Simulation summary

MS-B86bl gives Ti7In (Fm-3m) a V/N of 17.8 Å^3/atom.

PET-OMAD-S+D3(BJ) (machine-learned potential) predicts that CsRbCaH4 (I4mm) has a V/N of 20.2 Å^3/atom.

TM gives WRu3 (Pmm2) an average DOS within approximately ±0.2 eV of the Fermi level of 0.861 states/eV per atom and a mean Fermi speed of 4.419 10⁵ m/s.

SevenNet-0 (machine-learned potential) predicts that Co2FePb (Fm-3m) has a bulk modulus B0 of 163 GPa.

HSE06 predicts that Zr2FeHg (P4/mmm) (remark: doubtful: it relaxed to a cell whose proportions differ from the given one's by over 8%; without LO-TO splitting) has a highest-frequency Γ mode without LO–TO splitting of 185 cm⁻¹.

DD-RSH-CAM predicts that ZrSn5N8 (R-3m) has a theoretical band gap of 1.82 eV.

PBEsol+DMFT gives delafossite PdCoO2 (R-3m) (+1.5% uniaxial strain along [0001]) a theoretical band gap of 0.00 eV. When unstrained PdCoO2 (R-3m) is measured, the band gap is 0 eV (a metal, no gap).

PBEsol gives Mo2Al (I4/mmm) a bulk modulus B0 of 203 GPa.

HISS gives Ru7Co (Fm-3m) a lowest zone-centre optic mode frequency (negative when imaginary) of 81.83 cm⁻¹.

HSE12s gives LaPtP (I41md) a theoretical band gap of 0.00 eV.

PBEsol gives LaMnCoP2 (I-4m2) a heat of formation of -1.08 eV/atom.

PBEsol gives α-NiS a lowest zone-centre optic mode frequency (negative when imaginary) of 93.56 cm⁻¹.

SCAN gives Sr2TiAlO6 (Fm-3m) a heat of formation of -3.27 eV/atom.

r2SCAN+rVV10 gives Hf2Zr2TiCrN6 (C2) (remark: not the ground state) a theoretical band gap of 0.00 eV.

DD-r2SCANH gives BiSbO4 (Cmc2_1) a theoretical Eg^dir of 5.037 eV.

r2SCAN predicts that NaCaBN2 (I-4m2) has a heat of formation of -1.06 eV/atom.

r2SCAN predicts that NaAgGa2O4 (R-3m) (1 + 1 superlattice) has a theoretical band gap of 0.64 eV.

PBEsol predicts that Sr2PbO4 (I4/mmm) (remark: without LO-TO splitting) has a highest-frequency Γ mode without LO–TO splitting of 631 cm⁻¹.

rVV10 gives SnTe2 (P-3m1) (remark: without LO-TO splitting) a highest-frequency Γ mode without LO–TO splitting of 128 cm⁻¹.

r2SCAN+rVV10 gives LaTi2Ni (P4/mmm) an average DOS within approximately ±0.2 eV of the Fermi level of 1.265 states/eV per atom.

PBEsol predicts that ZrRuSe (F-43m) has a lowest zone-centre optic mode frequency (negative when imaginary) of 180.6 cm⁻¹.

SevenNet-l3i5 (machine-learned potential) predicts that MgHg3S2Te2 (Pm) ((001) biaxial strain, ε = +1.6%) has a V/N of 31.3 Å^3/atom.

N12 predicts that Hf2N2S (P-3m1) (+2.25% strain along [0001], no Poisson relaxation) has a strain energy of 5.431 meV atom⁻¹ and a uniaxial stress (+ tensile, − compressive) of 6.039 GPa.

r2SCAN predicts that MgLaAu2Zn2 (P-3m1) has a lattice parameter a of 4.485 Å, a unit cell dimension c of 7.053 Å, a D_calc of 9.296 g cm⁻³ and a mean NN distance of 2.765 Å.